Calculated properties

Within DFT-HSE06, Ga₂MnO₄ (space group I4̄, no. 82) is found to have a calculated widest DOS gap near the Fermi level EF of 2.683 eV, a calculated energy gap between occupied and unoccupied states of 2.683 eV and a maximum local spin moment of 4.302 μB. In the lab, Ga2MnO4 (spinel, Fd-3m) shows an ordered moment of 3.6 μB (for Mn, Mn2+ on tetrahedral A sites, neutron diffraction). An indium-on-gallium substitution in AlCu₂GaTe₄ (space group I4̄, no. 82) (1 out of 4) was studied in DFT-HSE06, where its calculated widest DOS gap near the Fermi level EF equals 1.512 eV and its calculated energy gap between occupied and unoccupied states equals 1.512 eV. As measured, AlCu2GaTe4 (alloy, I-42d) has a band gap of 1.42 eV (nanostructure). Within DFT-HSE06, Cl₃KTc (space group Cc, no. 9) is found to have a calculated widest DOS gap near the Fermi level EF of 3.378 eV and a calculated energy gap between occupied and unoccupied states of 3.378 eV. Within DFT-HSE06, a neutral chlorine vacancy (site 1 of 5) in AtCl₅La₂ (space group Pm, no. 6) (32-atom supercell) is found to have a calculated widest DOS gap near the Fermi level EF of 2.900 eV, a calculated energy gap between occupied and unoccupied states of 1.065 eV, a total spin moment ms of the cell of 1 μB and a maximum local spin moment of 0.152 μB. Within TPSSh, a neutral selenium vacancy (next to 1 Cd and 3 Hg) in Cd₃Hg₂Se₂Te₃ (space group Cm, no. 8) (30-atom supercell) is found to have a calculated widest DOS gap near the Fermi level EF of 1.347 eV and a calculated energy gap between occupied and unoccupied states of 1.347 eV. Within optB88-vdW, a silver-on-calcium substitution in CaO₃Sn (space group R3̄, no. 148) (1 out of 8) is found to have a calculated widest DOS gap near the Fermi level EF of 2.055 eV and a calculated energy gap between occupied and unoccupied states of 0.000 eV. In the lab, undoped CaO3Sn (R-3) shows a band gap of 4.4 eV (powder, optical absorption). Within DFT-PBEsol, Ca₂O₈Sn₃ (space group C2/m, no. 12) is found to have a calculated widest DOS gap near the Fermi level EF of 2.603 eV and a calculated energy gap between occupied and unoccupied states of 2.603 eV. Neutral bismuth on the copper site in Bi₂Cs₅Cu (space group R3̄m, no. 166) (32-atom supercell) was studied in DSH (remark: doubtful), where its calculated widest DOS gap near the Fermi level EF equals 0.643 eV and its calculated energy gap between occupied and unoccupied states equals 0.643 eV.